LDA+U run on PbMnI4 (R-3m) finished: maximum atom-resolved spin moment = 4.551 μB
rigid-ion Morse (force field) run on GeSi2O6 (C2), -1.2% uniaxial strain along [001] finished: mean atomic volume = 13.6 Å3/atom
DFT (PBEsol) run on ordered Mg0.6Cd0.4O (I4/mmm) finished: mean atomic volume = 11.2 Å3/atom
PET-MAD-S 1.6 (machine-learned potential) run on Na2NiO2 (Immm), +3% uniaxial strain along [100] (remark: without LO-TO splitting) finished: highest-frequency Γ mode without LO–TO splitting = 611 cm⁻¹
PET-MAD-S 1.6 (machine-learned potential) run on SnPb2S3 (Immm), +4.5% biaxial strain in the (001) plane, other dimensions held finished: softest optical mode frequency at q = 0 (negative if unstable) = -141.4 cm⁻¹
DFT (PBEsol) run on RuCoPtAg (Pmmm), at 4.5 GPa finished: average DOS within approximately ±0.2 eV of the Fermi level = 1.513 states/eV per atom, Fermi velocity averaged over the Fermi surface = 2.594 10⁵ m/s, spin polarization P close to the Fermi level = -22.04 %, maximum atom-resolved spin moment = 1.605 μB
DFT (PBE) run on Zn3S2Se (P3m1) finished: calculated smallest valence-to-conduction band gap at the same k-point = 1.310 eV
PBE+D3(BJ) run on tin antimonide (P4/mmm), +1.5% uniaxial strain along [110] finished: mean atomic volume = 28.2 Å3/atom [lab value: unstrained SnSb (Fm-3m): volume = 28.79 Å³/atom (diffraction)]
DFT-LDA run on ordered W0.25Mo0.75Te2 (Imm2), -1.5% biaxial strain in the (010) plane finished: harmonic average of the effective mass of holes over crystal directions = 0.684 m_e
DFT (PBE) run on PbZrNAs (P3m1) finished: a = 3.492 angstrom, lattice constant c = 8.752 angstrom, crystallographic density Dx = 6.960 g/cc, average distance from each atom to its closest neighbor = 2.479 angstrom
DFT (PBE) run on InGaAlP3 (Imm2), +3% biaxial strain in the (001) plane finished: harmonic average of the effective mass of holes over crystal directions = 0.245 m_e, strain energy per atom = 13.23 meV/atom, half-trace of the in-plane stress tensor (compression negative) = 3.067 GPa
HSE06 hybrid DFT run on ordered In0.875Al0.125N (P-42m) finished: calculated smallest valence-to-conduction band gap at the same k-point = 0.957 eV
DFT (PBEsol) run on copper monochloride, atomically thin sheet finished: softest optical mode frequency at q = 0 (negative if unstable) = 71.45 cm⁻¹
RPBE run on LiCaGaP2 (I-4m2) finished: harmonic average of the effective mass of holes over crystal directions = 0.404 m_e
PBE+U run on MgFeCo4O8 (I-4m2) finished: E_f = -1.65 eV per atom
DFT (PBE) run on NdSn2Pb (P4/mmm) finished: crystallographic density Dx = 8.688 g/cc, average distance from each atom to its closest neighbor = 3.411 angstrom, a = 4.837 angstrom, lattice constant c = 4.811 angstrom, mean bond length between the Nd site and its 12 nearest neighbours = 3.414 angstrom
PBE+D3(BJ) run on Ga2TeSe (P63mc), -1.5% biaxial strain in the (0001) plane (remark: without LO-TO splitting) finished: highest-frequency Γ mode without LO–TO splitting = 295 cm⁻¹
LAK run on ReSSe (R3m) (remark: doubtful: it includes the strain energy of another functional's geometry) finished: E_f = -0.16 eV per atom
PBE+rVV10L run on NbAg (Pmma) finished: average DOS within approximately ±0.2 eV of the Fermi level = 0.630 states/eV per atom, Fermi velocity averaged over the Fermi surface = 4.497 10⁵ m/s
r2SCAN meta-GGA run on Rb2AuVF8 (Immm) finished: maximum atom-resolved spin moment = 1.810 μB
DFT (PBEsol) run on CoAl2 (P-3m1) finished: magnetization M = 0.13 Bohr magnetons per atom
DFT (PBE) run on MoSeTe, atomically thin sheet, +0.75% uniaxial strain in its plane, at right angles to a shortest lattice vector (remark: without LO-TO splitting) finished: highest-frequency Γ mode without LO–TO splitting = 314 cm⁻¹
DFT-LDA run on ordered Ga0.6Al0.4P (Cm), -3% uniaxial strain along [100], other dimensions held finished: average distance from each atom to its closest neighbor = 2.307 angstrom, shortest bond length from P to its first coordination sphere = 2.301 angstrom, distance from phosphorus to the furthest atom in its first coordination sphere = 2.333 angstrom
DFT (PBE) run on LiAgO (P-42m) finished: crystallographic density Dx = 4.826 g/cc, average distance from each atom to its closest neighbor = 1.926 angstrom, a = 4.480 angstrom, lattice constant c = 8.972 angstrom, mean bond length between the Li site and its 2 nearest neighbours = 1.822 angstrom